First-principles data

Task: estimate the HISS result for Rh$_5$Sn (Cmmm).
Answer: V/N 14.3 Å^3/atom

As measured, NaBeSb (P63/mmc) has a volume of 23.10 Å³/atom (diffraction).
Task: estimate the LDA result for NaBeSb (P63/mmc).
Answer: V/N 21.6 Å^3/atom

Q: What does PBEsol give for MgScIrGe (F$\bar{4}$3m)?
A: The V/N is 15.7 Å^3/atom.

Task: estimate the HISS result for NiCu (Pm$\bar{3}$m).
Answer: V/N 11.6 Å^3/atom

Task: estimate the r2SCAN result for D022 TiAl$_3$.
Answer: V/N 15.6 Å^3/atom

Q: What does r2SCAN+rVV10 give for TaNi5 (Cmmm) (-2.25% biaxial strain in the (001) plane)?
A: The V/N is 11.2 Å^3/atom.

Task: estimate the PET-OMat-S (machine-learned potential) result for MgHg$_2$SSe$_2$ (P3m1).
Answer: V/N 22.5 Å^3/atom

Task: estimate the HSE06 result for W$_4$C$_2$SiGe (P$\bar{6}$m2).
Answer: V/N 13.0 Å^3/atom

In experiments on unstrained TaPt2 (Cmcm), the volume is 15.90 Å³/atom (diffraction).
Q: What does HSE06 give for TaPt$_2$ (Cmcm) (uniaxially strained by -1.5% along [100])?
A: The V/N is 15.9 Å^3/atom.

Task: estimate the vdW-DF3-opt2 result for InSn (Pm-3m).
Answer: V/N 27.0 Å^3/atom

Q: What does PBEsol give for MgScIrPt (P4mm)?
A: The V/N is 15.8 Å^3/atom.

In the lab, Na (Im-3m) shows a volume of 39.49 Å³/atom (293 K, diffraction).
Task: estimate the EAM (force field) result for Na (Im$\bar{3}$m).
Answer: V/N 39.5 Å^3/atom

Measurements on PbTe (Fm-3m) find a volume of 33.90 Å³/atom (diffraction).
Q: What does LDA give for zinc-blende PbTe (F-43m)?
A: The V/N is 44.6 Å^3/atom.

Task: estimate the MACE-MPA-0 (machine-learned potential) result for Zr$_3$Sc$_3$Ru$_2$Au$_4$ (I4/mmm).
Answer: V/N 19.1 Å^3/atom

Task: estimate the r2SCAN result for MgZn$_3$O$_4$ (P3m1).
Answer: V/N 11.9 Å^3/atom

Q: What does MS0 give for Hf$_3$TaCN$_3$ (Pmmm)?
A: The V/N is 11.4 Å^3/atom.